DFT results

With WC, we obtain for MoPd4 in R-3m a density of states within about 0.2 eV of the Fermi energy of 1.218 states/eV per atom.
With MN15-L, we obtain for Au3VTe4 in P-42m a density of states within about 0.2 eV of the Fermi energy of 0.190 states/eV per atom.
With vdW-DF-cx, we obtain for InAl3N2As2 in Cm (at 3 gigapascals) a density of states within about 0.2 eV of the Fermi energy of 0.057 states/eV per atom.
With DFT-r2SCAN, we obtain for Co8Ni in I4/mmm a density of states within about 0.2 eV of the Fermi energy of 0.763 states/eV per atom, a spin polarization around the Fermi energy of -67.99 %, a Voigt–Reuss–Hill shear modulus of 102.5 GPa, a VRH Young's modulus of 263.7 GPa, a C11 of 378.7 GPa and a C12 of 62.35 GPa.
Calculations on Ta3Ti3Ir2 in R32 with DFT-HSE06 yield a density of states within about 0.2 eV of the Fermi energy of 0.510 states/eV per atom.
With DFT-PBEsol, we obtain for Mo4AlGeC2 in P-6m2 (under biaxial strain of +2.4% in the (10-10) plane, other dimensions fixed) a density of states within about 0.2 eV of the Fermi energy of 0.608 states/eV per atom, a strain energy per atom of 22.54 meV per atom and a ⟨σ∥⟩ (tension positive) of 10.69 GPa.
Calculations on TaNb2MoC4 in Cm ([100], [010] shear strain component = +5.4%) with DFT-HSE06 yield a density of states within about 0.2 eV of the Fermi energy of 0.196 states/eV per atom, a strain energy per atom of 27.12 meV per atom and a shear stress component of 14.71 GPa.
Calculations on Al4MnCu in P4/mmm with SCAN+rVV10 yield a density of states within about 0.2 eV of the Fermi energy of 0.181 states/eV per atom.
With DFT-r2SCAN, we obtain for C11b Ti2Pd ([100], [001] shear strain component = +1.5%) a density of states within about 0.2 eV of the Fermi energy of 0.590 states/eV per atom, an avg. Fermi velocity vF of 4.499 10⁵ m/s, a strain energy per atom of 1.029 meV per atom and a shear stress component of 1.339 GPa.
With DFT-HSE06, we obtain for NbRu4Al in F-43m a density of states within about 0.2 eV of the Fermi energy of 0.832 states/eV per atom.
Calculations on Mo5Ni2 in C2/m with optB88-vdW yield a density of states within about 0.2 eV of the Fermi energy of 0.836 states/eV per atom.
With DFT-PBEsol, we obtain for TiPt3Li2 in Cmmm a density of states within about 0.2 eV of the Fermi energy of 0.324 states/eV per atom, a Voigt–Reuss–Hill shear modulus of 64.93 GPa, a VRH Young's modulus of 170.5 GPa, a ν_VRH of 0.313, a longitudinal sound velocity vl (polycrystalline) of 4.250 km s⁻¹ and a speed of sound (shear waves, polycrystal) of 2.218 km s⁻¹.
With DFT-PBEsol, we obtain for PdAg2CuIn2 in P3m1 (lattice fixed to that of NiAg2CuIn2) a density of states within about 0.2 eV of the Fermi energy of 0.250 states/eV per atom.
Calculations on Y4AsC2Se in P2/m with DFT (LDA) yield a density of states within about 0.2 eV of the Fermi energy of 0.417 states/eV per atom.
Calculations on CoAgSn2 in P-3m1 (lattice fixed to that of CoCuSn2) with vdW-DF yield a density of states within about 0.2 eV of the Fermi energy of 0.675 states/eV per atom and an avg. Fermi velocity vF of 5.304 10⁵ m/s.
With BLYP, we obtain for Mo8Ni in I4/mmm (on the lattice of V8Ni) a density of states within about 0.2 eV of the Fermi energy of 0.964 states/eV per atom.
With DFT-PBEsol, we obtain for Fe3Al2 in Fdd2 (-0.8% (010) biaxial strain) a density of states within about 0.2 eV of the Fermi energy of 0.785 states/eV per atom, a spin polarization around the Fermi energy of -34.95 %, a maximum spin magnetic moment on a single atom of 2.026 Bohr magnetons, a strain energy per atom of 1.569 meV per atom and a ⟨σ∥⟩ (tension positive) of -2.458 GPa.
With DFT-PBEsol, we obtain for Hf8W in I4/mmm a density of states within about 0.2 eV of the Fermi energy of 1.526 states/eV per atom.
As measured, MnSi (P213) has an ordered moment of 0.4 μB (cubic B20, for Mn, 0 K). With OFR2, we obtain for B20 MnSi a density of states within about 0.2 eV of the Fermi energy of 0.477 states/eV per atom, a spin polarization around the Fermi energy of -76.37 % and a maximum spin magnetic moment on a single atom of 1.083 Bohr magnetons.
Calculations on PdPtTi2 in Pm with DFT-r2SCAN yield a density of states within about 0.2 eV of the Fermi energy of 0.884 states/eV per atom and an avg. Fermi velocity vF of 3.403 10⁵ m/s.
Calculations on Mg2CdY3Cu3 in Amm2 (-1.5% (001) biaxial strain) with DFT (LDA) yield a density of states within about 0.2 eV of the Fermi energy of 0.807 states/eV per atom.
With r2SCAN-L, we obtain for AgRhSi2 in P2_1/m a density of states within about 0.2 eV of the Fermi energy of 0.271 states/eV per atom.
Calculations on Rh4AuIn3 in P4/mmm with BEEF-vdW yield a density of states within about 0.2 eV of the Fermi energy of 0.553 states/eV per atom.
With DFT-r2SCAN, we obtain for TaIr in Pm-3m a density of states within about 0.2 eV of the Fermi energy of 1.254 states/eV per atom and an avg. Fermi velocity vF of 5.009 10⁵ m/s.
With TM, we obtain for CoPtCu5 in R3m a density of states within about 0.2 eV of the Fermi energy of 0.453 states/eV per atom, a spin polarization around the Fermi energy of -27.33 % and a maximum spin magnetic moment on a single atom of 1.762 Bohr magnetons.
With DFT-PBEsol, we obtain for KNi2Sb2P2 in Immm ([010], [001] shear strain component = +3%) a density of states within about 0.2 eV of the Fermi energy of 0.412 states/eV per atom, a strain energy per atom of 1.170 meV per atom and a shear stress component of 0.508 GPa.
With DFT-PBEsol, we obtain for Cu3Au-type TiPt3 (uniaxial strain ε = -0.5% along [001]) (remark: doubtful) a density of states within about 0.2 eV of the Fermi energy of 0.453 states/eV per atom.
Calculations on HfTaSe4 in P-3m1 (on the lattice of TaPtSe4) with v2-sregTM yield a density of states within about 0.2 eV of the Fermi energy of 0.413 states/eV per atom.
With DFT-r2SCAN, we obtain for BaIr2Sn5 in Immm a density of states within about 0.2 eV of the Fermi energy of 0.373 states/eV per atom.
Calculations on Ba2IrAl in R3m with TASK yield a density of states within about 0.2 eV of the Fermi energy of 0.905 states/eV per atom and an avg. Fermi velocity vF of 2.960 10⁵ m/s.
Calculations on TiNiPtCu in Pmmm (at 6 GPa) with LDA+SOC yield a density of states within about 0.2 eV of the Fermi energy of 1.090 states/eV per atom and an avg. Fermi velocity vF of 2.019 10⁵ m/s.
With DFT-PBEsol, we obtain for BaPdP in P6_3/mmc a density of states within about 0.2 eV of the Fermi energy of 0.638 states/eV per atom, a Voigt–Reuss–Hill shear modulus of 30.59 GPa, a VRH Young's modulus of 80.97 GPa, a C11 of 133.8 GPa, a C12 of 81.64 GPa and a C13 of 41.17 GPa.